DFT results

Mo$_2$Ag$_2$CoAl$_3$ (space group P4mm, No. 99) was studied in PET-OMat-S (machine-learned potential), where its volume equals 15.3 Å^3/atom.
Within r2SCAN, BaAl2Ga2O7 (space group P63/m) (at 4.5 GPa) is found to have a volume of 11.9 Å^3/atom.
Within MACE-MPA-0 (machine-learned potential), Mn$_5$Ir$_4$ (space group I4/mmm, No. 139) (P = 3 GPa) (remark: not the ground state) is found to have a volume of 12.6 Å^3/atom.
Within HSE06+D3, C$_4$H$_{10}$Se (space group P1, No. 1) ((010)-plane biaxial strain: +1.5%) is found to have a volume of 9.8 Å^3/atom.
Within rVV10, ReMo3SSe7 (space group P3m1) is found to have a volume of 20.9 Å^3/atom.
Within r2SCAN, CdTa$_2$O$_6$ (cadmium metatantalate) (space group C2/m, No. 12) is found to have a volume of 13.4 Å^3/atom.
Within PBEsol, Co$_3$Cu$_3$Sn$_2$ (space group Amm2, No. 38) is found to have a volume of 12.9 Å^3/atom.
SrSnNb$_2$O$_6$ (space group R3m, No. 160) (P = 4 GPa) was studied in PBEsol, where its volume equals 13.4 Å^3/atom.
Within LDA, ZnCN$_2$ (zinc cyanamide) (space group I$\bar{4}$2d, No. 122) is found to have a volume of 12.5 Å^3/atom. In the lab, it shows a volume of 13.16 Å³/atom (293 K, diffraction).
Within optB88-vdW, 2H-niobium diselenide (+1.5% axial strain in the [1$\bar{1}$00] direction) is found to have a volume of 23.2 Å^3/atom. Experimentally, unstrained NbSe2 (P63/mmc) has a volume of 21.44 Å³/atom (diffraction).
FeCo$_3$ (space group P6$_3$/mmc, No. 194) was studied in PBEsol, where its volume equals 10.6 Å^3/atom.
Within PBEsol, ZrNbSiGe (space group Pmmm) (-1% biaxial strain in the (100) plane) is found to have a volume of 16.8 Å^3/atom.